DFT results

kesterite-type ZnCu2GeTe4, 3 GPa; r2SCAN; cell volume per atom: 25.9 A^3/atom
C4H10N2O4 (#19), ε_biax = -1% in the (001) plane; HSE06+D3; cell volume per atom: 7.7 A^3/atom; vs experimental value: unstrained C4H10N2O4 (P212121): volume 8.11 Å³/atom (diffraction)
ZrNaPO5 (#15), ε_biax = +3.6% in the (001) plane; PBEsol; cell volume per atom: 13.4 A^3/atom
Ga4CoIrSc2 (#38), ε_biax = -1% in the (001) plane; SevenNet-0 (machine-learned potential); cell volume per atom: 16.2 A^3/atom
La2FeAlO6 (C2/m), +1% biaxial strain in the (001) plane; r2SCAN; cell volume per atom: 11.7 A^3/atom
CO2 (Pa-3), at 1.5 GPa; r2SCAN+D3(BJ); cell volume per atom: 12.4 A^3/atom; vs experimental value: CO2 (Pa-3) at ambient pressure: volume 14.82 Å³/atom (150 K, diffraction)
ordered Hg0.5Cd0.5S0.5Te0.5 (#160), ε_biax = -1% in the (0001) plane; r2SCAN; cell volume per atom: 30.2 A^3/atom
U2N3I3 (#6); rVV10; cell volume per atom: 23.7 A^3/atom
RuTa (#123), -1.5% uniaxial deformation along [001]; r2SCAN; cell volume per atom: 15.7 A^3/atom; vs experimental value: unstrained RuTa (P4/mmm): volume 15.37 Å³/atom (diffraction)
TaCo2ScO6 (#146); HSE06 (remark: doubtful: the cells may be in different spin or electronic states, so their differences needn't come from the stated change); cell volume per atom: 10.5 A^3/atom
tetragonal Pb3O4; r2SCAN; cell volume per atom: 18.8 A^3/atom; vs experimental value: volume 18.20 Å³/atom (293 K, diffraction)
Sn2HfS5Se (#8), 1.5 GPa; rev-vdW-DF2; cell volume per atom: 22.4 A^3/atom
ordered Cs0.5Rb0.5CdSb0.5As0.5 (#44); PET-OMAD-S (machine-learned potential); cell volume per atom: 32.2 A^3/atom
Au3YSi2 (#191); PBEsol; cell volume per atom: 18.5 A^3/atom
AuNaSe (#194); r2SCAN; cell volume per atom: 23.0 A^3/atom
Li2Ti7Nb6O30 (P3); HSE06; cell volume per atom: 11.8 A^3/atom
V6MnCo (Cmmm); HSE06; cell volume per atom: 12.0 A^3/atom
Al4InNSb4 (#160); r2SCAN; cell volume per atom: 26.6 A^3/atom
Cd3Ti5 (#65); rMS-RPBEl; cell volume per atom: 18.3 A^3/atom
ordered NiIr2Ga0.5Al0.5 (#123); HSE06 (remark: doubtful); cell volume per atom: 13.2 A^3/atom
GeSi2 (#164), ε_biax = +2.4% in the (0001) plane; GFN1-xTB (tight binding); cell volume per atom: 23.5 A^3/atom
CoVRhSe4 (Cm); PBEsol; cell volume per atom: 16.5 A^3/atom
NaClF (#139); PET-MAD-S 1.6 (machine-learned potential); cell volume per atom: 17.0 A^3/atom
Cs2AgAuCl6 (I4/mmm), +0.8% uniaxial strain along [001]; PBEsol; cell volume per atom: 28.6 A^3/atom; vs experimental value: unstrained Cs2AgAuCl6 (I4/mmm): volume 29.98 Å³/atom (diffraction)
tetragonal scheelite VBiO4, ε_biax = -0.8% in the (001) plane; HSE06; cell volume per atom: 12.6 A^3/atom; vs experimental value: unstrained VBiO4 (Pbcn): volume 13.51 Å³/atom (diffraction)
C36H30Te6 (P-1); rVV10; cell volume per atom: 12.2 A^3/atom
Sn2GeTe6 (#148); optPBE-vdW; cell volume per atom: 31.3 A^3/atom
Cr4CP3 (C2), at 12 GPa; PBEsol; cell volume per atom: 10.1 A^3/atom
VZr2Hf3N6 (#156), ε_biax = +2% in the (0001) plane; HSE06; cell volume per atom: 11.5 A^3/atom
In2PdBr4Cl2 (#139), -1% uniaxial deformation along [001]; r2SCAN-L; cell volume per atom: 28.3 A^3/atom
Ni2Nb (#71); r2SCAN+rVV10; cell volume per atom: 12.7 A^3/atom
Sn2Pt5Ag5 (#47); SevenNet-0 (machine-learned potential); cell volume per atom: 17.6 A^3/atom